First-principles data

orthorhombic PdNi6 (Immm) ((010) in-plane biaxial strain of +0.8%) was studied in DFT-PBEsol, where its density of states within about 0.2 eV of the Fermi level equals 1.651 states/eV per atom, its spin polarisation near the Fermi level equals -79.85 %, its largest spin moment on one atom equals 0.669 μB, its energy relative to the unstrained cell equals 0.880 meV/atom and its mean in-plane stress, positive in tension equals 1.681 GPa. Within DFT-r2SCAN, lanarkite (Pb2SO5) (remark: without LO-TO splitting) is found to have a top optical phonon of 1092 cm-1. L12 PdPt3 was studied in rSCAN (remark: doubtful: it includes the strain energy of another functional's geometry), where its energy of formation equals -0.02 eV/atom. tetragonal Pb3ZrTi2O9 (P4mm) was studied in MACE-MPA-0 (machine-learned potential), where its shear modulus (Hill average) equals 23.33 GPa, its Young's modulus (Hill average) equals 62.31 GPa, its elastic constant C11 equals 165.0 GPa, its elastic constant C12 equals 79.72 GPa, its elastic constant C13 equals 49.96 GPa and its elastic constant C33 equals 44.99 GPa. trigonal ordered Mg0.5Zn0.5O (P3m1) (uniaxially strained by +1% along [0001]) was studied in DFT-PBEsol, where its calculated band gap equals 1.51 eV. Measurements on Mg0.5Zn0.5O (alloy) find a band gap of 4.5 eV (film). orthorhombic Fe4Se3F5 (Cmcm) was studied in PBE+U (remark: not the ground state), where its density of states within about 0.4 eV of the Fermi level equals 0.222 states/eV per atom, its spin polarisation near the Fermi level equals 47.53 % and its largest spin moment on one atom equals 3.588 μB. orthorhombic Nb3B4 (Immm) was studied in DFT-PBE, where its density of states within about 0.2 eV of the Fermi level equals 0.303 states/eV per atom. Within DFT-PBE, MoAl2 (I41/amd) (at 4 GPa) is found to have a lattice constant a of 3.864 Å, a lattice constant c of 23.85 Å, a density of 5.593 g/cm³, a mean distance to the nearest neighbour of 2.623 Å, a shortest distance from Al to its first shell of neighbours of 2.619 Å and a longest distance from Al to its first shell of neighbours of 2.860 Å. trigonal NbRuMo (P3m1) was studied in DFT-PBEsol, where its density equals 10.44 g/cm³, its mean distance to the nearest neighbour equals 2.687 Å, its lattice constant a equals 4.389 Å, its lattice constant c equals 2.765 Å and its mean distance from the Ru site to its 8 nearest neighbours equals 2.720 Å. Within Stillinger-Weber (force field), monoclinic ordered Cd0.25Zn0.75Te (Cm) ((001) in-plane biaxial strain of -2.25%) is found to have an energy relative to the unstrained cell of 7.345 meV/atom and a mean in-plane stress, positive in tension of -1.764 GPa. monoclinic In4Al2P3Sb3 (Cm) was studied in PBE+D3 (remark: doubtful: it includes the strain energy of another functional's geometry), where its energy of formation equals -0.20 eV/atom. Within PBE+D3(BJ), rhombohedral PtNiTe2 (R3m) ((0001) in-plane biaxial strain of +1%) is found to have a volume of 20.7 Å³/atom. monoclinic AgAlAs2P2 (C2) (1 GPa) was studied in DFT-PBEsol (remark: doubtful), where its static permittivity equals 18.5. Within DFT-PBEsol, CdZn2S3 (P3m1) is found to have a shear modulus (Hill average) of 26.48 GPa, a Young's modulus (Hill average) of 70.66 GPa, an elastic constant C11 of 110.0 GPa, an elastic constant C12 of 49.98 GPa and an elastic constant C13 of 47.26 GPa. HfRu2NbO8 (P2/m) was studied in DFT-PBEsol, where its mean distance from the Nb site to its 6 nearest neighbours equals 2.007 Å. Within PBE+D3, tetragonal Li2HgSiTe4 (I-42m) is found to have a volume of 29.8 Å³/atom. A sheet of TiF3 was studied in HSEsol (remark: doubtful: this k-mesh is coarse for a metal), where its electron affinity equals 3.99 eV. cubic Ba2ZnMoO6 (Fm-3m) was studied in RPBE, where its energy of formation equals -2.16 eV/atom. anatase-type SnO2 was studied in DFT-r2SCAN, where its calculated smallest direct gap equals 2.714 eV. As measured, SnO2 (P42/mnm) has a band gap of 3.5 eV (n-type electrode). Within DFT (LDA), orthorhombic TiTaWMo (Cmm2) is found to have a density of states within about 0.2 eV of the Fermi level of 1.026 states/eV per atom. trigonal AuCu5I6 (P3m1) was studied in DFT-PBEsol, where its lattice constant a equals 4.246 Å, its lattice constant c equals 21.21 Å, its density equals 6.397 g/cm³, its mean distance to the nearest neighbour equals 2.594 Å, its shortest distance from Cu to its first shell of neighbours equals 2.573 Å and its longest distance from Cu to its first shell of neighbours equals 2.599 Å. Within DFT-PBE, Li2TaSbO6 (R-3) is found to have a hole mass (harmonic mean over directions) of 2.277 m_e, a shear modulus (Hill average) of 103.4 GPa, a Young's modulus (Hill average) of 252.2 GPa, an elastic constant C11 of 273.6 GPa and an elastic constant C12 of 58.42 GPa. tetragonal KCuVN2 (P-4m2) ((001) in-plane biaxial strain of -0.5%) was studied in SevenNet-0 (machine-learned potential), where its energy relative to the unstrained cell equals 0.341 meV/atom and its mean in-plane stress, positive in tension equals -0.724 GPa. trigonal Hf2ZrSSe5 (P3m1) ((0001) in-plane biaxial strain of +0.8%) was studied in vdW-DF-C09, where its energy relative to the unstrained cell equals 1.466 meV/atom and its mean in-plane stress, positive in tension equals 1.179 GPa. Within DFT-PBE, cubic perovskite CaMoO3 (Pm-3m) (at 12 GPa) is found to have a density of states within about 0.2 eV of the Fermi level of 0.339 states/eV per atom. Within DFT-PBEsol, rhombohedral YSc4N5 (R-3m) (remark: without LO-TO splitting) is found to have a top optical phonon of 624 cm-1. Within PET-OMat-S (machine-learned potential), hexagonal ordered In0.5Al0.5N (P-6m2) (in the unit cell of GaAlN2) (remark: without LO-TO splitting) is found to have a top optical phonon of 889 cm-1. Within DFT-PBEsol, baddeleyite-type HfO2 (under biaxial strain of +1.5% in the (001) plane, other dimensions fixed) (remark: doubtful) is found to have a hole mass (harmonic mean over directions) of 2.381 m_e. monoclinic Co3VAsO8 (C2/m) was studied in PBE+U, where its lattice constant a equals 11.62 Å, its lattice constant b equals 6.087 Å, its lattice constant c equals 8.337 Å and its β of the conventional cell equals 90.00 °. Within DFT-HSE06, trigonal CdZnSSe (P3m1) (in the unit cell of HgZnSSe) is found to have a calculated band gap of 1.61 eV. In the lab, Cd0.5Zn0.5S0.5Se0.5 (wurtzite, P63mc) shows a band gap of 2.43 eV (film, 300 K, optical transmission). Within DFT-PBEsol, alpha-Ga2O3 (R-3c) is found to have a calculated band gap of 2.30 eV. As measured, it has a band gap of 5.1 eV (α, corundum). wurtzite GaN (P63mc) (at 10 GPa) was studied in DFT-PBE (remark: doubtful: it includes the strain energy of another functional's geometry), where its enthalpy relative to the P63/mmc structure equals -223.9 meV/atom.